Computed values

Formula; Space group; Case; experimental value; Theory; Result
GeS2; Ibam; -; GeS2 (I-42d): volume = 22.88 Å³/atom (diffraction); PBE+D3(BJ); volume 25 Å³/atom
TaSiC2; P3m1; -; -; PBEsol; "lattice constant a 3.214 Å; lattice constant c 10.88 Å"
(11-20)-oriented Al2GaP3 surface; P3m1; 3.9 Å film; -; r2SCAN; theoretical smallest direct gap 2.643 eV
ZnHgSTe; P3m1; (11-20) surface, 8.6 Å film; -; r2SCAN; surface energy 0.2 J/m2
(100)-oriented α-CsHF2 surface; -; 6.1 Å film; -; LDA; theoretical band gap 6.8 eV
Cu2NF; P-4m2; neutral fluorine vacancy defect (VF), 32-atom cell; -; PBE; "mean outward shift of the defect site's first shell of neighbours -0.044 Å; largest shift of a host atom 0.206 Å"
Si; Ia-3; (110) surface, 11.8 Å film, hydrogen-capped; bulk Si (BC8, Ia-3): band gap = 0.03 eV (direct); LDA; theoretical smallest direct gap 0.162 eV
ordered CrSe0.5Te0.5; P4mm; 2D form, 3 layers; -; rev-vdW-DF2; "mean distance to the nearest neighbour 2.473 Å; height between the outermost atoms 16.40 Å; mean spacing of the layers 6.418 Å"